Computed values

| Compound | Symmetry | Case | Method | Remark | Result | lab value |
|---|---|---|---|---|---|---|
| ZnNi₂Fe₃Nd | P6₃/mmc | - | DFT-PBE | - | average volume per atom 14.6 Å³/atom | - |
| Hf4Se3S5 | - | sheet, +1.2% biaxial strain in its plane | DFT-PBEsol | - | ionization potential 5.95 eV | - |
| AlGaSe₃ | Cm | - | DFT-PBEsol | - | ΔEf -0.61 eV per atom | - |
| InKSe₂ | I4̄2d | +2% isotropic strain within the (001) plane | PBEsol+D3(BJ) | - | hole conductivity effective mass (directional harmonic mean) 0.566 mₑ | - |
| La2Ag17 | R-3m | - | DFT-PBEsol | without LO-TO splitting | highest phonon wavenumber at q = 0 (without LO–TO splitting) 222 1/cm | - |
| FeCuSe₂ | P4̄2m | - | PET-OMat-S (machine-learned potential) | not the ground state | average volume per atom 21.4 Å³/atom | FeCuSe2 (P-42c): volume = 21.12 Å³/atom (diffraction) |
| In₃AgNi₂ | Cmmm | - | DFT (LDA) | - | average volume per atom 17.8 Å³/atom | - |
| InNaI₂O₆ | Pc | - | PBE+rVV10L | doubtful: the cell's symmetry or starting geometry may have kept it from a lower structure | average electron effective mass 1.11 mₑ | - |
| ordered In₀.₅Ga₀.₅Te | R3m | - | revPBE+D3(BJ) | doubtful: the gap is so narrow that the bands may be crossed or inverted | theoretical bandgap energy 0.14 eV | - |
| Al₂AgCuSe₄ | I4̄ | -2% isotropic strain within the (001) plane | PBE+D3(BJ) | - | theoretical Eg^dir 1.016 eV | - |
| Sc₂GeSiO₇ | C2/m | 0% unlike-species pairs, C2/m ordering | DFT-PBEsol | - | energy difference ΔE with respect to the Cm ordered configuration 1.924 meV atom⁻¹ | - |
| tetragonal BaO₂ | I4/mmm | under uniaxial strain of +3% in the [110] direction, other dimensions fixed | PET-OMat-S (machine-learned potential) | - | E_strained − E_unstrained 5.639 meV atom⁻¹; longitudinal stress in uniaxial tension (+) or compression (−) 3.252 GPa | - |
| Rh₃La | R3̄m | under an applied pressure of 12 GPa | WC | - | average DOS within approximately ±0.4 eV of the Fermi level 0.899 states/eV per atom | - |
| NbTa₂N₃ | Pmm2 | - | DFT-PBEsol | - | unit-cell edge length a 2.892 Å; b-axis length 8.982 Å; cell length c 5.186 Å; density 12.25 g/cc; mean NN distance 2.071 Å; distance from tantalum to the closest atom in its first coordination shell 2.026 Å | - |
| Zr2GeSiO8 | R3m | - | DFT-PBEsol | - | theoretical bandgap energy 4.65 eV | - |
| α-NaS | - | +1.6% isotropic strain within the (0001) plane | DFT-PBE | - | hole conductivity effective mass (directional harmonic mean) 1.109 mₑ; E_strained − E_unstrained 1.920 meV atom⁻¹; mean biaxial stress (tension positive) 1.023 GPa | - |